DFT results

zinc-blende boron phosphide, [111] axis strained by +3%, remaining dimensions unchanged | GFN1-xTB (tight binding) (remark: without LO-TO splitting) | highest-frequency Γ mode without LO–TO splitting 768 cm⁻¹ [experiment: unstrained BP (zinc blende, F-43m): highest zone-centre phonon = 794 cm⁻¹ (300 K, Raman scattering)]